First-principles data

In₅MnPt₆ (Immm, no. 71)
functional: HSE06
cell volume per atom: 17 Å³/atom

Ca₆Sc₂O (Fm-3m, no. 225)
functional: PBEsol
wavenumber of the lowest-lying optical phonon at the Brillouin zone centre (negative if imaginary): 73.81 cm-1

Hf2Ti2BiSb (I4mm)
functional: PBEsol
remark: without LO-TO splitting
highest-frequency Γ mode without LO–TO splitting: 301 cm-1

ordered Mg₀.₈Hg₀.₂Se (I4/mmm, no. 139)
functional: PET-OMat-S (machine-learned potential)
cell volume per atom: 22 Å³/atom

SnPb5Se5Te (P3m1)
functional: r2SCAN
remark: doubtful
CBM effective mass: 0.14 m_e

AuAlS2 (R3m)
functional: LDA
remark: doubtful
CBM effective mass: 0.14 m_e

CoPt7 (Fm-3m), +1% biaxial strain in the (001) plane
functional: PBEsol
average in-plane stress (tensile positive): 3.026 GPa

A15 Cr3Pt (Pm-3n)
functional: LDA
cell volume per atom: 12 Å³/atom
experimental value: volume = 13.03 Å³/atom (diffraction)